DFT results

rhombohedral Sc2GeS4 [R-3m, #166] / MN12-SX / calculated bandgap 0.00 eV
chalcopyrite silver aluminum disulfide [I-42d, #122], (001)-plane biaxial strain: +1.2% / DD-PBE0 / calculated bandgap 3.21 eV; vs measured: unstrained AgAlS2 (I-42d): band gap 3.13 eV (single crystal, room-temperature gap)
monoclinic Mg3PBrI2 [Pm, #6] / HISS+SOC / calculated bandgap 3.49 eV
orthorhombic ordered In0.25Ga0.75Sb0.25As0.75 [Amm2, #38], at 2 GPa / HSE06 / calculated bandgap 0.85 eV
wolframite-type magnesium tungsten oxide, shear strain of +1.12% between the [100] and [010] directions / HSEsol / calculated bandgap 4.79 eV; vs measured: unstrained MgWO4 (wolframite, monoclinic, P2/c): band gap 4.06 eV
Sr3Ag2Mg2P4 [P-3m1] / LDA / calculated bandgap 0.37 eV
rhombohedral Zn4Mg3S5Se2 [R3m, #160], shear strain of +3.6% between the [0001] and [11-20] directions / HSE06 / calculated bandgap 2.94 eV
monoclinic Sn2Na2O5 [C2/m, #12] / PBE0 / calculated bandgap 3.53 eV
tetragonal Pb2ZrBaO6 [P4mm, #99] / PBEsol / calculated bandgap 0.60 eV
tetragonal AlIn2AsSb2 [I-4m2, #119], (001)-plane biaxial strain: +4.5% / TPSSh (remark: doubtful: the gap is so narrow that the bands may be crossed or inverted) / calculated bandgap 0.08 eV
cubic TlIrZrMg [F-43m, #216] / BLYP / calculated bandgap 0.46 eV
wadsleyite (dimagnesium silicate) / B3PW91 / calculated bandgap 6.91 eV; vs measured: Mg2SiO4 (forsterite, Pnma): band gap 8.7 eV (300 K, normal-incidence specular reflectance)
tetragonal PdRb2F5 [P4/mmm, #123], (100)-plane biaxial strain: +1.2% / HSE06 / calculated bandgap 0.00 eV
tetragonal GaInZnS4 [I-4, #82] / GW (G0W0@r2SCAN) / calculated bandgap 3.31 eV
HfS2Cl2 [P-1] / HSE06+D3 / calculated bandgap 2.67 eV
InNbO4 [P2/c] / r2SCAN0 / calculated bandgap 5.92 eV